DFT results

PET-MAD-S 1.6+D3(BJ) (machine-learned potential) gives Cd incorporated on the Al sublattice (CdAl) in AlBNP [R3m, no. 160] (1-in-13 replacement) a substitutional energy of 2.88 eV.
BEEF-vdW predicts that a (001) slab of Nb$_{2}$Co$_{7}$ [C2/m, no. 12] (17.5-Å-thick slab) has a WF of 5.02 eV.
PBEsol gives a (10$\bar{1}$0) slab of Rh$_{2}$In$_{2}$Sn (approximately 8 Å thick, indexed in the ordered unit cell, with Al on the outermost In sites) (remark: doubtful) a density of states within about 0.2 eV of the Fermi energy of 0.504 states/eV per atom.
PBEsol predicts that the (001) surface of Ti2As [Pnma] (16.3 Å film) has a γ$_{surf}$ of 1.99 J/m2.
PBEsol predicts that As substituting for Si in Ti3FeAl3Si2 [P31m] (1 in 6) has a density of states within about 0.4 eV of the Fermi energy of 0.776 states/eV per atom.
r2SCAN predicts that N incorporated on the S sublattice (N$_\text{S}$) in Na$_{3}$VO$_{3}$S [R3c, no. 161] (1-in-4 replacement) (remark: doubtful: two programs disagree under PBEsol) has a substitutional energy of 3.84 eV.
PET-OMat-S (machine-learned potential) predicts that Zr3TiNb2Sb2 [I4mm] has a bulk modulus B$_{0}$ of 117 GPa.
r2SCAN gives the (11-20) surface of RhPt2Ga2 [P-3m1] (8.2 Å film) a density of states within about 0.2 eV of the Fermi energy of 0.464 states/eV per atom.
HSE06 predicts that Cs2InCrI5Cl [I4mm] (remark: not the ground state) has a volumetric mass density of 4.348 g/cm3, a ⟨d$_{NN}$⟩ of 2.983 Å, a lattice parameter a of 8.572 Å, a length of lattice vector c of 11.46 Å, an average nearest-neighbor distance for chlorine atoms of 2.352 Å and an average nearest-neighbor distance for iodine atoms of 2.767 Å.
HSE06 gives CdI2-type SiS2 [P-3m1] a computed largest eigenvalue gap in the neighborhood of the Fermi level of 2.232 eV and a computed highest occupied to lowest unoccupied eigenvalue gap of 2.232 eV.
PET-OMat-S (machine-learned potential) predicts that a neutral Be vacancy (next to 3 S and 1 Se) in Be2Zn3S3Se2 [R3m] (40-atom cell, from the pure elements) has a formation energy of 3.36 eV.
r2SCAN gives a neutral Zr vacancy defect (VZr) (site 1 of 3) in ordered Hf$_{0.25}$Zr$_{0.75}$O$_{2}$ [Cm, no. 8] (supercell size: 36 atoms) (remark: doubtful) a net magnetic moment of the simulation cell (spin only) of 4 Bohr magnetons and a largest atomic spin magnetic moment of 0.872 Bohr magnetons.
B1WC gives neutral antisite Al on the Mg sublattice (AlMg) in MgAl$_{2}$Se$_{4}$ [P$\bar{4}$2m, no. 111] (supercell size: 28 atoms) (remark: doubtful) a net magnetic moment of the simulation cell (spin only) of 0.250 Bohr magnetons and a largest atomic spin magnetic moment of 0.005 Bohr magnetons.
WC predicts that Ag incorporated on the Hg sublattice (AgHg) in SrHgO$_{2}$ [R$\bar{3}$m, no. 166] (1-in-7 replacement) has a computed largest eigenvalue gap in the neighborhood of the Fermi level of 2.017 eV and a computed highest occupied to lowest unoccupied eigenvalue gap of 0.000 eV.
Experiment gives LiO2 (Fm-3m) a volume of 8.59 Å³/atom (diffraction). r2SCAN gives pyrite LiO$_{2}$ a volume per atom of 9.1 Å³ per atom.
r2SCAN gives Ag2MnAlS4 [I-4] a spin polarization near the Fermi level of 90.57 % and a largest atomic spin magnetic moment of 4.040 Bohr magnetons.
r2SCAN gives Bi substituting for Sc (4-fold site) in Sc5Co2Te [Fmmm] (1 in 20) a substitutional energy of -0.43 eV.
PBE0@PBE gives Sn incorporated on the Nb sublattice (SnNb) in monoclinic AlNbO$_{4}$ (25% Sn substitution) a computed largest eigenvalue gap in the neighborhood of the Fermi level of 3.327 eV, a computed highest occupied to lowest unoccupied eigenvalue gap of 2.842 eV, a net magnetic moment of the simulation cell (spin only) of 1 Bohr magnetons and a largest atomic spin magnetic moment of 0.415 Bohr magnetons.
LDA predicts that Zr$_{2}$InGa$_{2}$ [P4/mbm, no. 127] has a density of states within about 0.4 eV of the Fermi energy of 0.486 states/eV per atom.
PET-OMat-S (machine-learned potential) gives Ti$_{6}$CrMn$_{2}$Ir$_{3}$ [Cmmm, no. 65] a polycrystalline shear wave velocity of 3.056 km/s and a θ$_{D}$ from the mean sound velocity of 419.3 K.
LDA gives Cl substituting for Te (site 1 of 3) in Y3GeTe2 [C2/m] (1 in 12) (remark: doubtful: it includes the strain energy of another functional's geometry) a substitutional energy of -0.22 eV.
PBEsol predicts that a (0001) slab of Ba$_{2}$NiF$_{6}$ (slab thickness of about 9 Å, surface indexed in the ordered cell) has a magnetization M of 0.22 μB per atom.
r2SCAN predicts that a (110) slab of Ru$_{4}$AuAl$_{5}$ [P4/mmm, no. 123] (8.6-Å-thick slab) has a computed band gap of 0.00 eV.
HSE12 predicts that a (110) slab of Al$_{3}$PAs$_{2}$ [Cmc2$_{1}$, no. 36] (11.9-Å-thick slab) has a computed smallest valence-to-conduction band gap at the same k-point of 2.661 eV.